DFT results

[DD-r2SCANH with spin-orbit coupling] Cs₁₀CrAs₁₄O₄I₂ (space group #1): DD-r2SCANH minimum direct gap minus fundamental gap = 0.00 eV
[r2SCAN+rVV10] NiBSb₂ (space group #63): mass density = 7.21 g cm⁻³, energy relative to competing phases = 359 meV atom⁻¹, cohesive energy (E_coh) = 4.00 eV per atom, N(E_F) = 0.61 per eV per atom
[r2SCAN] silicon dioxide (space group #122): mean atomic volume = 11.1 Å3/atom; vs lab value: SiO2 (P3121): volume 12.56 Å³/atom (diffraction)
[r2SCAN+U] MnVSiO4 (space group Pnma): modulus of rigidity (G) = 57 GPa, E = 150 GPa
[r2SCAN] Sc₂Ir₂B (space group #62): mean atomic volume = 15.0 Å3/atom
[r2SCAN] HfMnAs (space group #62): bulk elastic modulus = 133 GPa
[r2SCAN+U+rVV10] SnV₂O₅ (space group #63): mean atomic volume = 12.2 Å3/atom
[r2SCAN] Ni₁₁Ir (space group #164): bulk elastic modulus = 226 GPa
[HSE06] MgAl₂Se₄ (space group #166): theoretical E_gap = 2.09 eV
[r2SCAN] YPaZr₂O₈ (space group #82): bulk elastic modulus = 157 GPa
[r2SCAN] Ti₂Co₂NiCuInGa (space group #25): modulus of rigidity (G) = 78 GPa, E = 202 GPa
[r2SCAN] Ga₂ZrO₅ (space group #14): magnetic moment per atom = 0.00 μB/atom